{"formula": "LaIrCoO6", "sg": "P312", "xc": "GGA-PBEsol", "net magnetic moment [μB/atom]": 0.3}
{"formula": "Co3IrNi", "sg": "Cm", "xc": "r²SCAN+rVV10", "net magnetic moment [μB/atom]": 1.5}
{"formula": "antiperovskite Mn4N", "case": "at 3 GPa", "xc": "HSE03", "net magnetic moment [μB/atom]": 3.1, "expt.": "Mn4N (Pm-3m) at ambient pressure: saturation moment per atom 0.192 μB (0 K)"}
{"formula": "V2Mo2SSe7", "sg": "P3m1", "xc": "r²SCAN+rVV10", "net magnetic moment [μB/atom]": 0.2}
{"formula": "Ru2Si3", "sg": "I4/mmm", "xc": "LDA", "net magnetic moment [μB/atom]": 0.0}
{"formula": "MnFeAuAl3", "sg": "I4/mmm", "xc": "AM05", "net magnetic moment [μB/atom]": 0.3}
{"formula": "L12 CrPd3", "case": "-1.5% uniaxial strain along [001], other dimensions held", "xc": "r²SCAN", "net magnetic moment [μB/atom]": 0.0}
{"formula": "NiPt", "sg": "P4/mmm", "case": "on the lattice of RuPt", "xc": "r²SCAN", "net magnetic moment [μB/atom]": 0.7, "expt.": "unstrained Ni0.5Pt0.5 (alloy, Fm-3m): saturation moment per atom 0.22 μB (average moment per atom)"}
{"formula": "MoN2F4", "sg": "P-1", "case": "+1.6% uniaxial strain along [100]", "xc": "HSE06", "net magnetic moment [μB/atom]": 0.3}
{"formula": "VF2Cl2", "sg": "P2/c", "case": "at 4.5 GPa", "xc": "r²SCAN+D3(BJ)", "net magnetic moment [μB/atom]": 0.2}
{"formula": "FeMn2CoAl2", "sg": "I4/mmm", "xc": "GGA-PBEsol", "net magnetic moment [μB/atom]": 0.8}
{"formula": "CoRh7", "sg": "Fm-3m", "xc": "HSE06", "remark": "not the ground state", "net magnetic moment [μB/atom]": 0.4}
{"formula": "Co2Ni2GaHg3", "sg": "Fmmm", "xc": "r²SCAN+rVV10", "net magnetic moment [μB/atom]": 0.4}
{"formula": "CdCo3Ge2", "sg": "P6/mmm", "xc": "r²SCAN+rVV10", "net magnetic moment [μB/atom]": 0.5}
{"formula": "MnNi5", "sg": "Cmmm", "case": "+3.38% shear strain between [100] and [010]", "xc": "HISS", "net magnetic moment [μB/atom]": 1.5}
{"formula": "1T-VSe2", "sg": "P-3m1", "case": "+2% uniaxial strain along [0001]", "xc": "rVV10", "net magnetic moment [μB/atom]": 0.3}
{"formula": "FePdPt2", "sg": "P4/mmm", "case": "+1.5% uniaxial strain along [110]", "xc": "LDA+SOC", "net magnetic moment [μB/atom]": 1.0}
{"formula": "Sr2MnO3", "sg": "Immm", "xc": "r²SCAN+rVV10", "net magnetic moment [μB/atom]": 0.6}
{"formula": "RbNiH", "sg": "Cmcm", "xc": "LDA", "net magnetic moment [μB/atom]": 0.0}
{"formula": "CaNiO2", "sg": "Cmcm", "xc": "GGA-PBEsol", "net magnetic moment [μB/atom]": 0.1}
{"formula": "FeCu4S4", "sg": "I-42m", "xc": "GGA-PBEsol", "net magnetic moment [μB/atom]": 0.4}
{"formula": "FeCoSn4", "sg": "I422", "xc": "r²SCAN", "net magnetic moment [μB/atom]": 0.5}
{"formula": "CoRhIn2O8", "sg": "P-1", "xc": "HISS", "net magnetic moment [μB/atom]": 0.3}
{"formula": "Pt3Ni2", "sg": "C2/m", "xc": "r²SCAN", "net magnetic moment [μB/atom]": 0.6}
{"formula": "YNi2", "sg": "Fd-3m", "case": "on the lattice of CmNi2", "xc": "BLYP", "net magnetic moment [μB/atom]": 0.0}
{"formula": "Ca4ZnCuO6", "sg": "C2/m", "xc": "GGA-PBEsol", "net magnetic moment [μB/atom]": 0.1}
{"formula": "CoAlGe", "sg": "P4/nmm", "case": "+2% biaxial strain in the (110) plane", "xc": "WC", "net magnetic moment [μB/atom]": 0.1}
{"formula": "β-ErH2", "sg": "Fm-3m", "case": "+2% biaxial strain in the (110) plane", "xc": "GGA-PBEsol", "net magnetic moment [μB/atom]": 0.8}
{"formula": "MoCo4Al3", "sg": "P4/mmm", "xc": "PBEsol+SOC", "net magnetic moment [μB/atom]": 0.4}
{"formula": "Rh2CoSb", "sg": "I4/mmm", "xc": "HISS", "net magnetic moment [μB/atom]": 0.7, "expt.": "saturation moment per atom 0.65 μB (tetragonal D0_22 Heusler, single crystal, 2 K, magnetometry)"}
{"formula": "CoRu3Pd4Si4", "sg": "I-42m", "xc": "AM05", "net magnetic moment [μB/atom]": 0.1}
{"formula": "Zr3CoNi2Zn3", "sg": "P-62m", "xc": "BEEF-vdW", "net magnetic moment [μB/atom]": 0.0}